MGGAC gives BeO (P42/mnm) (-2% biaxial strain in the (110) plane) a computed bandgap energy of 8.72 eV. When unstrained BeO (wurtzite, P63mc) is measured, the band gap is 10.6 eV.